DFT (PBEsol) run on Zn2Hg4S3Te3 (P3m1) finished: average volume per atom = 27.7 Å3/atom
mBJ run on BaSrNiWO6 (F-43m), +1.6% uniaxial strain along [001] finished: total magnetic moment per atom = 0.20 Bohr magnetons per atom
DFT (PBE) run on cubic perovskite lanthanum aluminum oxide, (111) plane strained biaxially by +1.5% (remark: without LO-TO splitting) finished: highest optical phonon frequency at Γ = 624 cm⁻¹
PBE+D3(BJ) run on hexagonal SbAsP2Cl2 (No. 187) finished: calculated density = 3.734 g/cm^3, mean nearest-neighbour (NN) spacing = 2.636 angstrom, lattice parameter along the a axis = 3.826 angstrom, c = 11.56 angstrom, mean As-site bond distance (CN = 6) = 2.484 angstrom
DFT (PBE) run on spinel copper cobaltite, +1.6% biaxial strain in (001), no Poisson relaxation finished: largest atomic spin magnetic moment = 0.262 μB, strain-induced change in total energy = 5.795 meV per atom, average in-plane stress (tensile positive) = 6.227 GPa
PET-MAD-S 1.6 (machine-learned potential) run on hexagonal ordered Mo0.5W0.5N (No. 187), (10-10) plane strained biaxially by +2.4% finished: strain-induced change in total energy = 19.52 meV per atom, average in-plane stress (tensile positive) = 12.97 GPa
MACE-MPA-0 (machine-learned potential) run on cubic MnRh (No. 221), (001) plane strained biaxially by +2% finished: strain-induced change in total energy = 8.163 meV per atom, average in-plane stress (tensile positive) = 4.679 GPa
DFT (PBEsol) run on rhombohedral MgSnAs2 (No. 160), under uniaxial strain of -4.5% in the [0001] direction finished: lattice parameter along the a axis = 4.330 angstrom, c = 19.83 angstrom, calculated density = 4.532 g/cm^3, mean nearest-neighbour (NN) spacing = 2.558 angstrom, minimum first-shell distance around Sn = 2.535 angstrom, longest Sn–neighbour distance in the first coordination sphere = 2.719 angstrom
DFT (PBEsol) run on orthorhombic W3Ag (No. 65) finished: density of states within about 0.2 eV of the Fermi energy = 0.608 states/eV per atom, mean magnitude of the group velocity on the Fermi surface = 5.416 10⁵ m/s
DFT (r2SCAN) run on tetragonal Mn3PdN (No. 115) finished: density of states within about 0.4 eV of the Fermi energy = 0.418 states/eV per atom, largest atomic spin magnetic moment = 3.663 μB
DFT (LDA) run on rhombohedral NaVSe2 (No. 166) finished: total magnetic moment per atom = 0.50 Bohr magnetons per atom
DFT (PBEsol) run on HfZr3N4 (Cmmm), +1.6% biaxial strain in the (010) plane finished: density of states within about 0.2 eV of the Fermi energy = 0.328 states/eV per atom, strain-induced change in total energy = 11.92 meV per atom, average in-plane stress (tensile positive) = 9.709 GPa
PBEsol+D3(BJ) run on orthorhombic InAu3Se2 (No. 51) (remark: doubtful: it includes the strain energy of another functional's geometry) finished: formation enthalpy = 0.22 eV atom⁻¹
GFN1-xTB (tight binding) run on trigonal WNbS2Se2 (No. 156), +3% biaxial strain in (0001), no Poisson relaxation finished: density of states within about 0.2 eV of the Fermi energy = 0.813 states/eV per atom, strain-induced change in total energy = 16.64 meV per atom, average in-plane stress (tensile positive) = 4.684 GPa
DFT (PBE) run on AsNiO3 (R-3c) (remark: not the ground state; doubtful: it includes the strain energy of another functional's geometry) finished: formation enthalpy = -0.59 eV atom⁻¹
hybrid DFT (HSE06) run on tetragonal CdSnO2 (No. 99) finished: theoretical Eg = 1.25 eV
SevenNet-0 (machine-learned potential) run on trigonal PbSi5C4Ge2 (No. 156) finished: formation enthalpy = 0.37 eV atom⁻¹
HSE06@PBE run on orthorhombic Ga2BP3 (No. 44), (001) plane strained biaxially by +3% finished: theoretical minimum direct band gap = 1.879 eV
DFT (PBEsol) run on SnGeSi4 (Cm), +1.6% uniaxial strain along [100] finished: density of states within about 0.4 eV of the Fermi energy = 0.050 states/eV per atom
DFT (LDA) run on B2 YZn finished: average volume per atom = 21.0 Å3/atom; vs lab value: volume 22.56 Å³/atom (diffraction)
SevenNet-0 (machine-learned potential) run on trigonal HfZrTaN3 (No. 156) finished: G_VRH = 77.93 GPa, aggregate Young's modulus Y (VRH) = 215.3 GPa, elastic stiffness coefficient c11 = 402.8 GPa, elastic stiffness coefficient c12 = 244.8 GPa, elastic stiffness coefficient c13 = 266.2 GPa, elastic stiffness coefficient c33 = 364.5 GPa
optB88-vdW run on orthorhombic ordered Ba0.5Sr0.5Hf0.5Ti0.5O3 (No. 25), (001) plane strained biaxially by -3% finished: theoretical Eg = 2.83 eV
DFT (r2SCAN) run on rhombohedral NaNbN2 (No. 166), (0001) plane strained biaxially by +1% finished: average volume per atom = 12.1 Å3/atom
PBE+D3(BJ) run on monoclinic ordered FeTa2S2.5Se2.5 (No. 8), ↑↓↑↓ spin stacking of (001) planes finished: calculated density = 7.268 g/cm^3, mean nearest-neighbour (NN) spacing = 2.386 angstrom